DFT results

At the PBEsol level, VN (vanadium mononitride) in R-3m, No. 166 shows a bulk modulus of 360 GPa. As measured, VN (Fm-3m) has a bulk modulus of 267.7 GPa (film, from elastic constants measured by line-focus acoustic microscopy).
At the r2SCAN level, Ag₂IrGa in P4mm, No. 99 shows a magnetic moment of 0.00 μB/atom.
According to r2SCAN, SrSn₂O₅ in Cmcm, No. 63 has a volume of 13.7 Å³/atom.
At the r²SCAN+rVV10 level, Th₂PaAuAs₂ in P-3m1, No. 164 (NM calculation) shows a bulk modulus of 107 GPa.
At the r2SCAN level, a (110) slab of VMn₂C in Pnma, No. 62 shows a work function of 4.15 eV.
According to r²SCAN+U, NiIn₃O₆ in P-3, No. 147 (remark: the magnetic order is undecided) has a magnetic moment of 0.10 μB/atom.
According to r2SCAN, alpha-silver antimony disulfide in C2/c, No. 15 has a magnetic moment of 0.00 μB/atom.
According to r²SCAN+U, LiNbO3-type manganese metastannate has a largest altermagnetic splitting of 0.17 eV, a mean altermagnetic splitting of 0.037 eV and a lead of the best altermagnetic order over the best other of 4.5 meV per magnetic atom.